DFT-r2SCAN gives the lanthanum silicide La4Si3 (I-43d) a mean atomic volume of 29 A^3/atom.
r2SCAN+U gives Fe2K3O12P3 (C2/c) a mean atomic volume of 14 A^3/atom.
DFT-r2SCAN gives K4RaH6 (Cmcm) a mean atomic volume of 23 A^3/atom.
r2SCAN+rVV10 predicts that the Li-Ba-Tl-Bi compound Li4Ba2TlBi3 (P-4m2) has a mean atomic volume of 28 A^3/atom.
r2SCAN+U predicts that CoNaO6SmW (P21) has a mean atomic volume of 12 A^3/atom.
r2SCAN+rVV10 gives C5H3ClN2O2 (P21/c) a mean atomic volume of 11 A^3/atom. In experiments on C5H3ClN2O2 (P21/c), the volume is 12.15 Å³/atom (293 K, diffraction).
DFT-r2SCAN gives Sc4AuZn3 (P4/mmm) a mean atomic volume of 19 A^3/atom.
DFT-r2SCAN predicts that Y3GeSe2 (Immm) has a mean atomic volume of 25 A^3/atom.
r2SCAN+rVV10 predicts that BaScSb (P4/nmm) has a mean atomic volume of 33 A^3/atom.
DFT-r2SCAN predicts that the Zr-Pd-In compound ZrPd3In2 (P-3m1) has a mean atomic volume of 18 A^3/atom.
r2SCAN+rVV10 predicts that TlH2TeBr8 (P-1) has a mean atomic volume of 30 A^3/atom.
DFT-r2SCAN gives RaSr2O3 (P-3m1) a mean atomic volume of 19 A^3/atom.
r2SCAN+rVV10 predicts that NaAgBr4 (P21/c) has a mean atomic volume of 28 A^3/atom.
DFT-r2SCAN gives the La-Cu-Au compound La3Cu3Au (Imm2) a mean atomic volume of 24 A^3/atom.
DFT-r2SCAN predicts that SrMgGa2Si (Imm2) has a mean atomic volume of 22 A^3/atom.
DFT-r2SCAN gives AgGa14Al (P4/mmm) a mean atomic volume of 18 A^3/atom.